Within r2SCAN meta-GGA, ZB InP is found to have an arithmetic mean of the Voigt and Reuss shear moduli of 35.00 GPa, a Young's modulus E in the Hill approximation of 89.76 GPa, a single-crystal elastic constant C11 of 99.21 GPa, a single-crystal elastic constant C12 of 53.50 GPa, a single-crystal elastic constant C44 of 46.58 GPa and a polycrystalline Poisson's ratio ν (Hill average) of 0.282. Experiment gives InP (F-43m) a shear modulus of 33 GPa, a Young's modulus of 95 GPa (polycrystal), a C11 of 101.1 GPa, a C12 of 57.6 GPa (cubic ZnS structure), a C44 of 46 GPa (cubic ZnS structure) and a Poisson's ratio of 0.292 (isotropic average of measured elastic constants).
Within GFN1-xTB (tight binding), ordered Ge0.25Si0.75 [No. 148] is found to have a density of electronic states g(E) within roughly 0.4 eV on either side of the Fermi level of 0.223 states/eV per atom.
Within DFT (PBEsol), ordered Ge0.7Sn0.3 [No. 44] is found to have a formation energy per atom of 0.04 eV atom⁻¹.
the (11-20) TaSiC2 surface [No. 156] (6.4 Å thick) was studied in DFT (PBE), where its work function Φ equals 4.12 eV.
Within DFT-LDA, a 2D form of SiS2 [No. 14] (layer count 2) is found to have a computed Eg of 3.03 eV.
The neutral point defect Pt_Se in ordered PtSSe0.5Te0.5 [No. 156] (24-atom supercell, referenced to the pure elements) was studied in PET-MAD-S 1.6 (machine-learned potential) (remark: doubtful: it includes the strain energy of another functional's geometry), where its defect formation energy equals 1.26 eV.
Within SCAN, the (110) surface of chalcopyrite CuGaSe2 [I-42d] (11.9 Å film) is found to have an electron affinity χ of 4.13 eV. Measurements on CuGaSe2 (I-42d) find an electron affinity of 4 eV.
The point defect Hf_Ta (site 2 of 2) in ordered Ta0.8Nb0.2C [No. 166] (dopant: Hf, 25%) was studied in DFT-LDA, where its density of electronic states g(E) within roughly 0.4 eV on either side of the Fermi level equals 0.286 states/eV per atom.
Within DFT (PBEsol), the (100) TaVN2 surface [No. 44] (5.8 Å thick) (remark: doubtful: it includes the strain energy of another functional's geometry) is found to have a surface formation energy of 3.50 J m-2.
the (110) rock-salt SrTe surface [No. 225] (4.7 Å thick) was studied in DFT (PBE), where its ionisation energy equals 4.14 eV.
Within HSEsol, B1 CaSe is found to have a computed Eg of 2.86 eV. Measurements on it find a band gap of 3.85 eV (NaCl type, single crystal, 2 K, indirect, X conduction band to Gamma valence band).
Within optB88-vdW, a 2D form of Sn2RhVTe6 is found to have a density of electronic states g(E) within roughly 0.4 eV on either side of the Fermi level of 0.457 states/eV per atom, a spin polarisation near the Fermi level of 59.52 % and a largest single-site spin moment (m_max) of 1.914 μ_B.